According to PBEsol, a (1 0 0)-oriented surface of MnFeCo (I4mm, No. 107) (7.0 Å thick) (remark: doubtful) has a largest local spin magnetic moment μ<sub>spin</sub> of 3.676 μ_B.
According to revTPSS, MnSO<sub>4</sub> (Cmcm, No. 63) has a largest local spin magnetic moment μ<sub>spin</sub> of 4.594 μ_B. Experiment gives it an ordered moment of 4.8 μB (for Mn, 4.2 K, neutron powder diffraction).
At the optB86b-vdW+U level, Rb<sub>2</sub>MnS<sub>2</sub> (Ibam, No. 72) (remark: not the ground state) shows a largest local spin magnetic moment μ<sub>spin</sub> of 4.499 μ_B.
According to LAK, Gd<sub>2</sub>O<sub>2</sub>Se (P-3m1, No. 164) has a largest local spin magnetic moment μ<sub>spin</sub> of 6.704 μ_B.